According to PW91, the LiAg(10-10) surface (space group P63/mmc) (10.2 Å film) has a surface energy per unit area of 0.77 J m⁻².

According to PBE+D3(BJ), neutral silicon on the sulfur site (next to 2 Si) in SnSiS4 (space group P-4m2) (24-atom cell) has a mean radial shift ⟨Δr⟩ of the defect's first neighbours (negative if inward) of -0.026 Å and a largest atomic shift in the host crystal of 0.055 Å.

According to PBE, a neutral Ta-on-Mo antisite in MoTaS2Se2 (space group P-6m2) (24-atom cell, from the pure elements) (remark: doubtful: it includes the strain energy of another functional's geometry) has a formation enthalpy of -0.22 eV.

According to PBE, neutral iron on the tin site in L21 TiFe2Sn (32-atom cell) has a mean radial shift ⟨Δr⟩ of the defect's first neighbours (negative if inward) of -0.089 Å and a largest atomic shift in the host crystal of 0.089 Å.

According to PBEsol, the wurtzite MgTe(10-10) surface (4.0 Å film) has a theoretical minimum vertical band gap of 2.879 eV. Measurements on bulk MgTe (β, wurtzite, P63mc) find a band gap of 3.49 eV (direct).

According to vdW-DF-cx, YAgW2O8 (space group C2/m) has a ΔHf of -2.46 eV atom⁻¹.

At the PET-OMAD-S+D3(BJ) (machine-learned potential) level, vanadium substituting for tungsten (next to 6 S) in WSSe (space group P-6m2) (1 in 8) shows a ΔE_sub of -0.55 eV.

At the optB88-vdW level, the MnP-type ZrTe(100) surface (space group Pnma) (11.1 Å film) shows a WF of 4.62 eV.

According to PET-OMat-S (machine-learned potential), TaAs (space group I41md) has a volume per atom of 17.6 Å^3/atom.

According to PBEsol, Ag4Al3GaO8 (space group R-3m) has a C44 of 19.14 GPa, a ΔH_mix relative to AgGaO2 (R-3m) and AgAlO2 (R-3m) of 5.110 meV per atom and a νH of 0.341.

At the PBE level, GaAlO3 (space group R3) shows a theoretical largest Eg near the Fermi energy of 3.627 eV and a theoretical HOMO-LUMO gap of 3.627 eV. In the lab, GaAlO3 (alloy, R-3c) shows a band gap of 6.45 eV (film, XPS energy-loss onset).

According to HSE06, W2S3Se (space group Pmm2) (remark: doubtful: the step to a band edge, which was taken from another method's bands, may not hold here) has a theoretical largest Eg near the Fermi energy of 1.456 eV and a theoretical HOMO-LUMO gap of 1.456 eV.

At the WC level, the Sb4Se3Te3(010) surface (space group C2/m) (8.3 Å film) shows an IP of 4.74 eV.

According to PBEsol, a two-dimensional crystal of HfS3 (space group P21/m) (1 layer) has a CBM depth below vacuum of 4.92 eV.

According to PET-OMat-S (machine-learned potential), Al2GaB3N6 (space group Cm) has a bulk modulus of 237 GPa.

According to r²SCAN, a neutral vacant oxygen site (5-fold site) in orthorhombic La2CuO4 (28-atom cell, from the pure elements) (remark: doubtful: it includes the strain energy of another functional's geometry) has a formation enthalpy of 4.75 eV.

According to PBE, L12 Ti3Al (space group Pm-3m) has a mean density of states in a window of roughly ±0.4 eV centred on EF of 1.178 states/eV per atom, an orientationally averaged unscreened plasma frequency of 3.178 eV, an orientation-averaged ρλ product of 12.66 10⁻¹⁶ Ω m² and a mixing energy relative to Al and Ti in the Fm-3m structure of -307.0 meV per atom.

At the MACE-MPA-0 (machine-learned potential) level, Nb2Cr2CN (space group P21/m) shows a ΔHf of -0.57 eV atom⁻¹.

According to PBE0@PBE, the rock-salt SrS(110) surface (6.4 Å film) has a theoretical minimum vertical band gap of 3.021 eV. In the lab, bulk SrS (NaCl type, Fm-3m) shows a smallest direct gap of 4.83 eV (single crystal, 2 K, direct gap at X point).

According to PBEsol, the B33 ZrNi(001) surface (6.1 Å film) has a mean density of states in a window of roughly ±0.2 eV centred on EF of 1.079 states/eV per atom.

At the PBEsol level, the CdZn4Se3Te2(11-20) surface (space group R3m) (4.2 Å film) shows a mean nearest-neighbour distance of 2.450 Å, a slab thickness between the outermost nuclei of 3.145 Å and a shortest interatomic distance of 2.366 Å.

According to PBEsol, Au substituting for Cu in NiCuSi (space group F-43m) (1 in 8) has a mean density of states in a window of roughly ±0.4 eV centred on EF of 0.474 states/eV per atom.

At the PBEsol level, SnPb5C2Ge4 (space group C2) shows a theoretical band-gap energy of 0.00 eV.

At the PBEsol+D3 level, a two-dimensional crystal of SnZnSe2 (space group R3m) (2 layers) shows a cleavage energy Ecl of 0.61 J m⁻².

At the TPSS level, the rock-salt PbS(001) surface (17.7 Å film) shows an IP of 4.33 eV. Measurements on PbS (Fm-3m) find an ionisation energy of 5 eV (photoemission threshold).

At the PBEsol level, SnSi2O6 (space group C2/c) shows a lattice constant a of 9.731 Å, a cell length b of 8.942 Å and a unit-cell edge length c of 5.377 Å.

At the PBEsol level, the MoNiSi(110) surface (space group F-43m) (5.9 Å film) shows a net magnetic moment μ of 0.19 μB/atom.

At the PET-OMAD-S (machine-learned potential) level, Te substituting for Se in Cu3Se2 (space group Cm) (1 in 12) shows a ΔE_sub of 0.39 eV.

According to AM05, a neutral vacant gold site in Na2AuAs (space group Cmcm) (32-atom cell, from the pure elements) (remark: doubtful: it includes the strain energy of another functional's geometry) has a formation enthalpy of 1.35 eV.

At the PBE level, the FeNiB2(010) surface (space group Amm2) (5.8 Å film) shows a net magnetic moment μ of 0.34 μB/atom.

At the PBEsol level, the Ag3PS4(100) surface (space group Pmn21) (15.1 Å film) shows a CBM depth below vacuum of 3.98 eV.

At the r²SCAN level, neutral niobium on the titanium site in TiTaNbC3 (space group Imm2) (30-atom cell) shows a mean density of states in a window of roughly ±0.4 eV centred on EF of 0.297 states/eV per atom.